Computed values

compound  symmetry  case  method  remark  result  expt.
B2 IrAl  Pm-3m  -  DFT (LDA)  -  bulk modulus 260 GPa  -
NaCl-type BaS  -  -  CHGNet 0.3.0 (machine-learned potential)  -  volume 33.3 Å³ per atom  volume = 32.58 Å³/atom (diffraction)
NiRhAl2  P4/mmm  -  DFT-PBEsol  -  density of states within about 0.2 eV of the Fermi level 0.414 states/eV per atom; mean Fermi velocity 4.836 10⁵ m/s; shear modulus (Hill average) 85.83 GPa; Young's modulus (Hill average) 223.9 GPa; elastic constant C11 265.6 GPa; elastic constant C12 146.3 GPa  -
monoclinic Na2In2Se3S  Cm  -  DFT-PBEsol  -  transverse speed of sound in a polycrystal 2.313 km/s; elastic Debye temperature 268.8 K  -
heazlewoodite (Ni3S2)  -  -  SCAN  doubtful: it includes the strain energy of another functional's geometry  formation energy -0.42 eV per atom  formation enthalpy = -216 kJ/mol, or -0.4477 eV/atom (298.15 K, high-temperature oxide-melt solution calorimetry)
HfNiGe  F-43m  -  DFT-PBE  -  lowest optical phonon at the zone centre (negative if imaginary) 190.5 cm⁻¹  -
trigonal MgZnSe2  P3m1  -  PET-MAD-S 1.6 (machine-learned potential)  -  volume 24.5 Å³ per atom  -
antifluorite Rb2Te  Fm-3m  -  DFT-PBEsol  -  formation energy -0.99 eV per atom  -
hcp Cd  P6_3/mmc  -  WC  -  density of states within about 0.2 eV of the Fermi level 0.225 states/eV per atom; mean Fermi velocity 14.10 10⁵ m/s  -
rhombohedral AlBAs2  R3m  -  PBE+D3  -  hole mass (harmonic mean over directions) 0.215 m_e  -
Hf2TiC2N  P-3m1  -  PET-OMAD-S (machine-learned potential)  -  volume 11.2 Å³ per atom  -
NaN3  R-3m  at 10 GPa  DFT-PBEsol  without LO-TO splitting  highest zone-center phonon frequency 2367 cm⁻¹  -
cubic Laves phase ZrV2  -  on the lattice of ZrMo2  DFT-r2SCAN  -  lowest optical phonon at the zone centre (negative if imaginary) -143.0 cm⁻¹  -
ZnSiN2  R-3m  -1.5% uniaxial strain along [1-100]  DFT-PBEsol  -  lattice constant c 14.91 Å; density 5.965 g/cm³; mean distance to the nearest neighbour 1.959 Å; shortest distance from Si to its first shell of neighbours 1.891 Å; longest distance from Si to its first shell of neighbours 1.917 Å; mean transverse strain 0.309 %  -
tetragonal RuCoSi2  P4/mmm  -  DFT-r2SCAN  -  density of states within about 0.2 eV of the Fermi level 0.423 states/eV per atom; mean Fermi velocity 4.058 10⁵ m/s; Drude plasma energy (mean over directions) 4.398 eV; Drude plasma energy (in the basal plane) 4.866 eV; Drude plasma energy (along c) 3.264 eV; resistivity times mean free path, ρλ (mean over directions) 13.03 10⁻¹⁶ Ω m²  -
rock-salt YSe  Fm-3m  -  DFT-PBE  -  volume 24.0 Å³ per atom  volume = 23.19 Å³/atom (diffraction)
hexagonal SnCu  P6_3/mmc  on the lattice of AlCu  DFT (LDA)  -  density of states within about 0.2 eV of the Fermi level 0.406 states/eV per atom; mean Fermi velocity 9.719 10⁵ m/s  -
tetragonal W2Al3  I4/mmm  -  DFT-r2SCAN  -  density of states within about 0.2 eV of the Fermi level 0.434 states/eV per atom; shear modulus (Hill average) 72.72 GPa; Young's modulus (Hill average) 190.4 GPa; elastic constant C11 201.4 GPa; elastic constant C12 165.5 GPa; elastic constant C13 114.2 GPa  -
InI  Cmcm  -  PET-OMAD-S (machine-learned potential)  without LO-TO splitting  highest zone-center phonon frequency 88 cm⁻¹  -
rhombohedral Ca2AsCl  R-3m  -  PBEsol+D3  -  elastic Debye temperature 312.9 K  -
Pt2CuAl  P3m1  -  DFT-r2SCAN  -  elastic constant C13 126.3 GPa; elastic constant C33 341.5 GPa; elastic constant C44 53.56 GPa; Drude plasma energy (mean over directions) 5.727 eV; Drude plasma energy (in the basal plane) 6.595 eV; Drude plasma energy (along c) 3.379 eV  -
Ca2N  R-3m  +0.75% biaxial strain in the (0001) plane  DFT-PBEsol  -  resistivity times mean free path, ρλ (in the basal plane) 22.04 10⁻¹⁶ Ω m²; resistivity times mean free path, ρλ (along c) 252.2 10⁻¹⁶ Ω m²; energy relative to the unstrained cell 1.083 meV/atom; mean in-plane stress, positive in tension 0.975 GPa  -
Heusler YAu2In  -  -  DFT-PBEsol  -  bulk modulus 107 GPa  -
rocksalt PbSe  -  -  GW (G₀W₀@PBE)  -  calculated band gap 0.60 eV  band gap = 0.26 eV (NaCl type, at L)